Calculated properties

1. vulcanite CuTe [Pmmn]: optB88-vdW energy of formation -0.04 eV/atom; vs measured: formation enthalpy -23.19 kJ/mol (powder, 298 K, high-speed emf)
2. Sn₂P₂S₆ [Pc, #7]: LDA energy of formation -0.40 eV/atom
3. α-InCl [P2₁3, #198]: LDA energy of formation -0.92 eV/atom; vs measured: formation enthalpy -44.5 kcal/mol (298 K)
4. PtTe [R-3m]: revTPSS energy of formation -0.28 eV/atom
5. CsCl-type ZrRu: BLYP energy of formation -0.71 eV/atom; vs measured: formation enthalpy -137 kJ/mol (calorimetry)
6. iodargyrite (AgI): LAK energy of formation -0.42 eV/atom; vs measured: formation enthalpy -14.91 kcal/mol (iodargyrite, 298 K)
7. monoclinic TaNi₃: vdW-DF-cx energy of formation -0.39 eV/atom
8. NaB₃O₅ [P2₁/c, #14]: BEEF-vdW energy of formation -2.38 eV/atom; vs measured: formation enthalpy -2299.1 kJ/mol (monoclinic, 298 K)
9. defect chalcopyrite HgGa₂Se₄ [I4̄, #82]: LDA energy of formation -0.48 eV/atom
10. Na₂Be₄(B₂O₅)(BO₃)₂ [P1, #1]: r²SCAN energy of formation -2.70 eV/atom
11. Li₃NiCoMnO₆ [C2, #5]: HSE energy of formation -1.81 eV/atom
12. spinel CdCr₂Se₄ [Fd3̄m, #227]: OFR2 energy of formation -0.69 eV/atom
13. GdIn₃ [Pm3̄m, #221]: PET-OMATPES (a learned potential that was trained on r2SCAN), at its own relaxed structure and not DFT's energy of formation -0.53 eV/atom
14. kesterite-type Cu₂ZnSnS₄: r²SCAN energy of formation -0.58 eV/atom; vs measured: formation enthalpy -468 kJ/mol (at 298 K, by reaction calorimetry from simple sulphides)
15. CsTa3O6(SeO3)2 [P-3m1]: r2SCANh energy of formation -2.32 eV/atom
16. B2 NiGa: RPBE energy of formation -0.33 eV/atom; vs measured: formation enthalpy -0.465 eV per atom (give or take 0.02, by high-temperature direct synthesis calorimetry)